When a neutral Cd-on-Al antisite in Cd4Al6O12S in I-43m (46-atom cell, from the pure elements) is calculated with PBEsol, the formation energy is 8.0 eV. We ran HSE06 on the (110) facet of tetragonal Ag1 Cu2 in I4/mmm (9.6 Å film) and found that its work function is 4.1 eV. We ran HSE06 on orthorhombic As1 Cd2 Fr4 Sb3 Zn2 in Imm2 and found that its calculated band gap is 0.0 eV. When a neutral Fe-on-Co antisite in ZrFeCo4 in F-43m (24-atom cell) is calculated with vdW-DF-cx, the density of states within about 0.4 eV of the Fermi level is 1.259 states/eV per atom, the spin polarisation near the Fermi level is -62.12 %, the net spin moment of the cell is 30.89 μB and the largest spin moment on one atom is 2.774 μB. We ran r2SCAN on the (110) facet of tetragonal Ag2 Cu7 in I4/mmm (3.9 Å film) (remark: doubtful) and found that its density of states within about 0.2 eV of the Fermi level is 0.301 states/eV per atom. When Ti-site W in epsilon-Ti2N (1 in 16) is calculated with SevenNet-l3i5 (machine-learned potential), the substitution energy is 2.4 eV. We ran HSE06 on a (101) film of NbRh (about 11 Å thick, with V for the outermost Nb) and found that its calculated band gap is 0.0 eV. We ran HSE06 on the (010) facet of monoclinic Al4 Ga1 P2 Sb3 in Cm (8.3 Å film) and found that its surface energy is 0.6 J/m2. When Zr substituting for Ti in TiAl2 in Cmmm (1 in 12) is calculated with rMS-RPBEl, the density of states within about 0.4 eV of the Fermi level is 0.458 states/eV per atom. When the (110) facet of tetragonal Al3 Cu1 Ru1 in I4mm (6.6 Å film) is calculated with r2SCAN+rVV10 (remark: doubtful: it includes the strain energy of another functional's geometry), the surface energy is 1.6 J/m2. In experiments on KBr (Fm-3m), the volume is 35.94 Å³/atom (diffraction). When rock-salt KBr in Fm-3m is calculated with PBEsol, the volume is 35 Å³/atom. When the (10-11) surface of SrMg2As2 in P-3m1 (13.5 Å film) is calculated with rSCAN (remark: doubtful: it includes the strain energy of another functional's geometry), the surface energy is 0.5 J/m2. We ran LDA on the (010) facet of orthorhombic Na1 O1 in Immm (14.5 Å film) (remark: doubtful: it includes the strain energy of another functional's geometry) and found that its surface energy is 0.6 J/m2. We ran r2SCAN on the (101) facet of tetragonal Ga6 Sr1 in P4/nbm (11.9 Å film) (remark: doubtful: the cells may differ in a second way, such as a distortion that only some of them made, so their differences needn't come from the stated change) and found that its work function is 3.6 eV. We ran PBEsol on a (11-20)-oriented slab of Al5 Co2 Ni1 Ru2 (about 8 Å thick (on the ordered crystal's own axes), with Ga for the outermost Al) and found that its work function is 4.9 eV. When Bi substituting for Se (site 5 of 8) in Ga3AlSe4 in P3m1 (1 in 24) is calculated with OFR2 (remark: doubtful: it includes the strain energy of another functional's geometry), the substitution energy is 2.4 eV. We ran PET-OMat-S+D3(BJ) (machine-learned potential) on monoclinic As4 Ge6 P1 Sb1 in Cm and found that its volume is 23 Å³/atom. We ran HSE06 on the (100) facet of tetragonal La1 P2 Pd1 Rh1 in P4/nmm (6.3 Å film) and found that its work function is 3.9 eV. When orthorhombic Ni2 V3 in Fmmm is calculated with r2SCAN, the lattice constant c is 19.14 Å, the density is 7.507 g/cm³, the mean distance to the nearest neighbour is 2.500 Å and the mean distance from Ni to its 12 nearest neighbours is 2.551 Å. We ran r2SCAN on Si substituting for P (site 3 of 3) in In7NP6 in Cm (1 in 12) and found that its substitution energy is 2.0 eV. When the (100) facet of monoclinic Bi1 Ga2 In6 in C2/m (9.6 Å film) is calculated with HSE06 (remark: doubtful), the density of states within about 0.2 eV of the Fermi level is 0.353 states/eV per atom. When the (010) facet of monoclinic Mg3 Se1 Te2 in Cc (20.0 Å film) is calculated with HSEsol, the calculated band gap is 3.1 eV. When the (001) facet of tetragonal Au2 Cu1 in I4/mmm (17.2 Å film) is calculated with r2SCAN+rVV10, the calculated band gap is 0.0 eV. We ran r2SCAN+D3(BJ) on orthorhombic Nb1 Te5 in Cmcm and found that its density of states within about 0.4 eV of the Fermi level is 0.455 states/eV per atom.